Calculated properties

According to r²SCAN, Al2GaYN4 (C2/m, no. 12) (-1% [100] uniaxial strain) has a volume per atom of 10 Å3/atom. According to PET-OMat-S (machine-learned potential), Pb2MnCa (I4/mmm, no. 139) (remark: not the ground state) has a volume per atom of 27 Å3/atom. According to PET-OMAD-S+D3(BJ) (machine-learned potential), GaAlN2 (P3m1) (-2% biaxial strain in the (0001) plane) has a volume per atom of 10 Å3/atom. According to optB88-vdW, NbMo2TiS8 (P3m1, no. 156) (-1% [1-100] uniaxial strain) has a volume per atom of 19 Å3/atom. According to GGA-PBEsol, LiFeOS (P4/nmm, no. 129) (remark: not the ground state) has a volume per atom of 12 Å3/atom. At the PET-OMAD-S (machine-learned potential) level, YScAl2N4 (Pmm2) shows a volume per atom of 11 Å3/atom. At the r²SCAN level, MoBC (P-6m2, no. 187) (remark: doubtful: it relaxed to a cell whose proportions differ from the given one's by over 8%) shows a volume per atom of 9 Å3/atom. According to PET-MAD-S 1.6 (machine-learned potential), VNb2Hf2C5 (R3m, no. 160) (pressure: 1.5 GPa) has a volume per atom of 11 Å3/atom. According to GFN1-xTB (tight binding), ordered AlP0.5As0.5 (R3m, no. 160) ((0001) plane strained biaxially by +1%) has a volume per atom of 22 Å3/atom. At the GGA-PBE level, TiSi3O8 (C2/m, no. 12) shows a volume per atom of 9 Å3/atom. At the rigid-ion Morse (force field) level, anatase TiO2 (I41/amd, no. 141) (+1% [001] uniaxial strain) shows a volume per atom of 11 Å3/atom. Experiment gives unstrained TiO2 (I41/amd) a volume of 11.17 Å³/atom (diffraction). According to PBE+D3(BJ), BiSb (R3m) has a volume per atom of 33 Å3/atom.